Computed values

WC gives RbBiS2 [R3m] an electron effective mass of 0.22 mₑ.
HSE06+D3(BJ) predicts that C9H5N [P-1] (at 1 gigapascals) (remark: doubtful) has a directional harmonic mean hole mass ⟨1/mh*⟩⁻¹ of 3.509 mₑ.
HSE06+D3(BJ) gives V2Sn3S6Se4 [P3m1] a largest atomic spin magnetic moment of 1.630 μ_B.
r2SCAN+D3(BJ) predicts that Bi2SbGaS6 [R3m] has a directional harmonic mean hole mass ⟨1/mh*⟩⁻¹ of 1.051 mₑ.
hybrid DFT (HSE06) predicts that V11Mo [Immm] (ε = +1.5% along [010], all other strain components zero) has a N(E) within ~0.4 eV of EF of 1.199 states/eV per atom.
DFT (LDA) predicts that Li2SiWO6 [R-3] (ordering with R-3 symmetry, 0% of pairs unlike) (remark: doubtful: it includes the strain energy of another functional's geometry) has an energy difference ΔE with respect to the R3 ordered configuration of 176.6 meV per atom.
SevenNet-l3i5 (machine-learned potential) predicts that In2Sb4O8BrCl [I4/mmm] has a volume of 16.1 Å³ per atom.
DFT (LDA) predicts that Ga2Al4P5As [Cm] (remark: doubtful: it includes the strain energy of another functional's geometry) has a heat of formation of -0.52 eV per atom.
DFT (PBEsol) gives Sc6As4TeS [C2/m] ([001] axis strained uniaxially by -2%) a volume of 19.9 Å³ per atom.
MACE-MPA-0 (machine-learned potential) predicts that YRu4Si6 [I-42m] (ε = -4.5% along [110], all other strain components zero) has a strain energy per atom of 22.78 meV per atom and an axial stress under uniaxial loading (tensile positive) of -10.11 GPa.
optPBE-vdW predicts that pyrochlore Sc2Si2O7 [Fd-3m] has a calculated E_gap of 3.83 eV.
DFT (LDA) predicts that Pt2Ni3B2 [C2/m] (at 4.5 gigapascals) has a N(E) within ~0.2 eV of EF of 0.476 states/eV per atom.
DFT (PBEsol) predicts that In3AuAl3Ge2 [P-62m] ((10-10) plane strained biaxially by -2.4%) (remark: doubtful) has a strain energy per atom of 4.648 meV per atom.
hybrid DFT (HSE06) predicts that ZrFe6P4 [P-6m2] (remark: doubtful: it includes the strain energy of another functional's geometry) has a heat of formation of -0.12 eV per atom.
DFT (r2SCAN) predicts that InAl4PAs4 [R3m] has a volume of 23.4 Å³ per atom.
DFT (PBEsol) gives cubic SrSnO3 [Pm-3m] (+3% biaxial strain in the (111) plane) a directional harmonic mean hole mass ⟨1/mh*⟩⁻¹ of 1.109 mₑ, a strain energy per atom of 20.82 meV per atom and a mean in-plane stress (negative in compression) of 8.222 GPa.
DFT (LDA) gives La2Ir3CuAl4 [P-4m2] a calculated E_gap of 0.00 eV.
optB86b-vdW gives Hf2SnO [Cc] (remark: doubtful: it includes the strain energy of another functional's geometry) a heat of formation of -1.49 eV per atom.
PET-OMAD-S (machine-learned potential) gives AgAl3 [Pmmn] a volume of 16.2 Å³ per atom.
DFT (r2SCAN) predicts that Sc3In2N5 [Immm] ((100) plane strained biaxially by -1.5%) has a minimum optical phonon frequency ω_min at the Γ point (imaginary modes negative) of 115.8 1/cm, a direction-averaged optical dielectric constant of 8.501 and a long-wavelength refractive index n∞ averaged over polarisation directions of 2.916.
PET-OMat-S+D3(BJ) (machine-learned potential) predicts that CdN6 [P21/c] has a volume of 15.3 Å³ per atom.
DFT (PBEsol) gives BaCuZn2 [Cmcm] ([100] axis strained uniaxially by +0.75%) a volume of 22.0 Å³ per atom.
SCAN+rVV10 predicts that MoTiSe4 [C2/m] (on the lattice of HfTiSe4) has a net magnetization of 0.33 Bohr magnetons per atom.
hybrid DFT (HSE06) gives orthorhombic lead(II) zirconate ((001) plane strained biaxially by +3%, remaining dimensions unchanged) a calculated E_gap of 3.72 eV.
hybrid DFT (HSE06) predicts that Ta5Mn4Co [P4/mmm] has a volume of 14.2 Å³ per atom.
rev-vdW-DF2 gives 3R-WS2 [R3m] (+4.5% shear strain between [1-100] and [11-20]) (remark: doubtful) an electron effective mass of 0.57 mₑ.
hybrid DFT (HSE06) gives La4FeCuCo2Ge8 [Cm] (at 7.5 gigapascals) a volume of 18.1 Å³ per atom.
rVV10 predicts that In4Se5S3 [Cm] (ordering with Cm symmetry, 44% of pairs unlike) has a volume of 25.7 Å³ per atom.
DFT (PBEsol) gives Ni2Au3CuSn6 [P-31m] (+1% biaxial strain in the (0001) plane, other dimensions held) (remark: doubtful: the average over energy may be far from the value at the Fermi level itself, and can even change the other way) a N(E) within ~0.4 eV of EF of 0.416 states/eV per atom.
B1WC predicts that MgBe3SeTe3 [R3m] has a calculated E_gap of 2.85 eV.
hybrid DFT (HSE06) predicts that tetrataenite (FeNi) ([001] axis strained uniaxially by +2.4%) has a net magnetization of 1.79 Bohr magnetons per atom. Experimentally, unstrained FeNi (alloy, Fm-3m) has a saturation moment per atom of 1.64 μB (magnetic induction).
HISS gives COSe [R3m] (at 2 gigapascals) a calculated E_gap of 5.15 eV.